Within PET-MAD-S 1.6 (machine-learned potential), Ba2LiCuAs2 (barium lithium copper arsenide) (space group C2/m) (SL with (m, n) = (1, 1)) is found to have a Debye temperature from elastic constants of 213.1 K.
Within PBEsol, Hf3Zr3Ru4Ir2 (space group P4/mmm) (1 + 1 superlattice) is found to have a bulk modulus K of 208 GPa.
LaIrAs (lanthanum iridium arsenide) (space group I41md) was studied in SCAN, where its electronic DOS in a window of about ±0.4 eV centered on the Fermi energy equals 0.589 states/eV per atom.
Within PET-OMat-S (machine-learned potential), MgO (magnesium oxide) is found to have a V/N of 9.6 Å3/atom. In experiments on MgO (Fm-3m), the volume is 9.35 Å³/atom (300 K, diffraction).
Within sX-LDA, ordered AlSb0.5As0.5 (space group Cmmm) (SL with (m, n) = (1, 1)) is found to have a median energy of optical transitions of 4.269 eV.
Ge2N4OSSi2 (space group Cm) (SL with (m, n) = (2, 2)) was studied in HSE06, where its calculated band gap equals 4.96 eV.
intermetallic Hf4MnFeIr2 (space group P4/mmm) (SL with (m, n) = (1, 1)) was studied in LAK, where its formation energy per atom equals -0.62 eV per atom.
Within optB88-vdW, intermetallic SrGa3Al (space group I4mm) is found to have an electronic DOS in a window of about ±0.4 eV centered on the Fermi energy of 0.254 states/eV per atom.
ordered TaMo1.5W1.5 (space group Pmmm) (SL with (m, n) = (1, 1)) was studied in PBEsol, where its V/N equals 15.9 Å3/atom.
Within PET-OMat-S (machine-learned potential), IrCd2Sn2 (space group Aea2) (1 + 1 superlattice) is found to have a bulk modulus K of 62 GPa.
Within PET-OMAD-S+D3(BJ) (machine-learned potential), ordered Sc0.5In0.25Al0.25N (space group Pm) is found to have a formation energy per atom of -1.29 eV per atom.
Within LDA, B11 TiAu (space group P4/nmm) is found to have an electronic DOS in a window of about ±0.4 eV centered on the Fermi energy of 0.617 states/eV per atom.